Simulation summary

Calculations on the Hf-V-Mo compound HfVMo2 [P2/m] with PBEsol yield a lowest ω_opt(Γ) (< 0 if imaginary) of 125.0 cm⁻¹.
Calculations on Co3Ni4Ge4 (cobalt nickel germanide) [P3m1] (+1% (11-20) biaxial strain, out-of-plane dimension fixed) with PET-OMat-S (machine-learned potential) yield a strain energy of 2.652 meV atom⁻¹ and an avg. in-plane stress (+ = tension) of 3.315 GPa.
Calculations on the In-Ga compound In2Ga [P-62m] with PBEsol yield a ΔE_f of 0.03 eV/atom.
With LDA, we obtain for CdIn2Se2Te2 [C2] (uniaxial strain ∥ [100]: -3%) a hole effective mass m_h* harmonically averaged over directions of 0.103 m₀, a strain energy of 5.509 meV atom⁻¹ and a uniaxial stress (tension positive) of -1.952 GPa.
Calculations on RuNbO4 (ruthenium niobium oxide) [Cmmm] (uniaxial strain ∥ [100]: +1.6%) with PBE yield a mean density of states in a window of roughly ±0.2 eV centred on E_F of 0.522 states/eV per atom, a spin polarization near the Fermi level of -41.91 %, a largest atomic spin magnetic moment of 0.645 μ_B, a strain energy of 3.175 meV atom⁻¹ and a uniaxial stress (tension positive) of 5.716 GPa.
Calculations on an atomically thin sheet of BiSbS3 with PBE (remark: doubtful) yield an IP of 6.19 eV.
With PBE, we obtain for HfNbC2 (hafnium niobium carbide) [P4/mmm] a ΔE_f of -0.80 eV/atom.
With SevenNet-l3i5 (machine-learned potential), we obtain for the Sr-Pd-Ga compound SrPdGa3 [Cmcm] (remark: doubtful: it relaxed to a cell whose proportions differ from the given one's by over 8%) a V/N of 21.0 Å³/atom.
Experimentally, unstrained LaP (Fm-3m) has a volume of 27.18 Å³/atom (diffraction). Calculations on rock-salt lanthanum phosphide (+1.5% (001) biaxial strain) with PBEsol yield a V/N of 27.4 Å³/atom.
With WC, we obtain for an atomically thin sheet of FeBr2 (ferrous bromide) (in the FeCl2 lattice) a magnetic moment of 1.33 μB/atom.
Experimentally, BaTiO3 (Pm-3m) has a volume of 13.61 Å³/atom (diffraction). With PW91, we obtain for cubic BaTiO3 [Pm-3m] a V/N of 13.0 Å³/atom.
With Stillinger-Weber (force field), we obtain for Zn3SeTe2 [P3m1] (remark: without LO-TO splitting) a highest-frequency Γ mode without LO–TO splitting of 310 cm⁻¹.
With r2SCAN, we obtain for Ag3In3PbSb [Pm] a V/N of 24.6 Å³/atom.
With PBE, we obtain for Ge3Si3N8 [Cc] (+2% (010) biaxial strain) a longest center-to-vertex distance in the Ge coordination polyhedron of 1.901 Å and an out-of-plane strain ε_⊥ for the (010) orientation of -1.354 %.
Calculations on Pb3Ti2SnO9 (lead titanium tin oxide) [Cm] (uniaxial strain ∥ [001]: -2%) with BLYP yield a strain energy of 1.533 meV atom⁻¹ and a uniaxial stress (tension positive) of -1.625 GPa.
Calculations on BaHfS3 (barium hafnium sulfide) [P6_3/mmc] with HSEsol yield a calculated E_gap of 0.84 eV.